Al2Ti4CN in P-3m1, #164, +1.5% isotropic strain within the (0001) plane by GGA-PBE => average volume per atom 13.9 Å3/atom
SnAgN in P63mc, #186 by SevenNet-0 (machine-learned potential) => average volume per atom 17.0 Å3/atom
lanthanum cobalt oxide in Imma, #74 by GGA-PBE => average volume per atom 11.4 Å3/atom; vs experiment: LaCoO3 (Pm-3m): volume 11.15 Å³/atom (diffraction)
HgZn4S3Se2 in Cm, -2% biaxial strain in the (0001) plane by GGA-PBEsol => average volume per atom 21.0 Å3/atom
CoTi in Pm-3m, #221, -1.5% isotropic strain within the (001) plane by r²SCAN => average volume per atom 13.1 Å3/atom
Sn4S3Te5 in Pm, #6 by r2SCAN+D3(BJ) => average volume per atom 28.9 Å3/atom
wurtzite cadmium(II) sulfide by AM05 => average volume per atom 25.0 Å3/atom; vs experiment: volume 25.12 Å³/atom (diffraction)
Sr2ZrHfO6 in P4/mcc by GGA-PBE => average volume per atom 14.1 Å3/atom
Ta3Nb4C7 in C2/m by MACE-MPA-0 (machine-learned potential) => average volume per atom 11.3 Å3/atom
Pt3NaC in P6/mmm, #191 by GGA-PBE => average volume per atom 15.0 Å3/atom
CsNaSe in P4/nmm, #129 by GGA-PBEsol => average volume per atom 36.8 Å3/atom; vs experiment: volume 33.56 Å³/atom (diffraction)
IrRuO4 in P21/c, #14, -1.5% isotropic strain within the (001) plane by r²SCAN => average volume per atom 9.5 Å3/atom